{"formula": "Nb3TiMo4", "sg": "P4/mmm, No. 123", "xc": "PBEsol", "remark": "without LO-TO splitting", "highest zone-center phonon [cm-1]": 282}
{"formula": "Ta2IrCo5", "sg": "Amm2, No. 38", "xc": "PBEsol", "remark": "without LO-TO splitting", "highest zone-center phonon [cm-1]": 292}
{"formula": "ilmenite-type MgGeO3", "sg": "R-3, No. 148", "xc": "PBEsol", "remark": "without LO-TO splitting", "highest zone-center phonon [cm-1]": 685, "experimental value": "highest zone-centre phonon = 719 cm⁻¹ (powder, 293 K, Raman spectroscopy)"}
{"formula": "InGa4As2Sb3", "sg": "R3m", "case": "-0.75% uniaxial strain along [0001]", "xc": "PBEsol", "remark": "without LO-TO splitting", "highest zone-center phonon [cm-1]": 252}
{"formula": "ScGaAl2N4", "sg": "R3m, No. 160", "xc": "PET-OMAD-S+D3(BJ) (machine-learned potential)", "remark": "without LO-TO splitting", "highest zone-center phonon [cm-1]": 795}
{"formula": "Ta3Ir4Cu", "sg": "Pmmm, No. 47", "xc": "PET-MAD-S 1.6 (machine-learned potential)", "remark": "without LO-TO splitting", "highest zone-center phonon [cm-1]": 179}
{"formula": "TaRhNi2", "sg": "I-4m2, No. 119", "xc": "MACE-MPA-0 (machine-learned potential)", "remark": "without LO-TO splitting", "highest zone-center phonon [cm-1]": 209}
{"formula": "MnGe2I6", "sg": "C2/m, No. 12", "xc": "r2SCAN+rVV10", "remark": "without LO-TO splitting", "highest zone-center phonon [cm-1]": 179}
{"formula": "AgCu2I4", "sg": "P-42m", "xc": "PBEsol", "remark": "without LO-TO splitting", "highest zone-center phonon [cm-1]": 167}
{"formula": "LaRh3Al2", "sg": "P6/mmm, No. 191", "xc": "HSE06", "remark": "without LO-TO splitting", "highest zone-center phonon [cm-1]": 389}
{"formula": "InB2P2Sb", "sg": "P3m1", "xc": "PET-MAD-S 1.6 (machine-learned potential)", "remark": "without LO-TO splitting", "highest zone-center phonon [cm-1]": 708}
{"formula": "RbK4AgSb2", "sg": "R-3m", "xc": "PBEsol", "remark": "without LO-TO splitting", "highest zone-center phonon [cm-1]": 190}
{"formula": "Ga4C3", "sg": "R-3m, No. 166", "case": "constrained to the Al4C3 lattice", "xc": "HSE06", "remark": "without LO-TO splitting", "highest zone-center phonon [cm-1]": 826}
{"formula": "SnSi4O9", "sg": "C2, No. 5", "case": "constrained to the SnGe4O9 lattice", "xc": "PBEsol", "remark": "without LO-TO splitting", "highest zone-center phonon [cm-1]": 950}
{"formula": "Ag2CuIn", "sg": "I4/mmm, No. 139", "xc": "HSE06", "remark": "without LO-TO splitting", "highest zone-center phonon [cm-1]": 158}
{"formula": "ordered Ba0.5Ca0.5S", "sg": "P63/mmc, No. 194", "xc": "LDA", "remark": "without LO-TO splitting", "highest zone-center phonon [cm-1]": 319}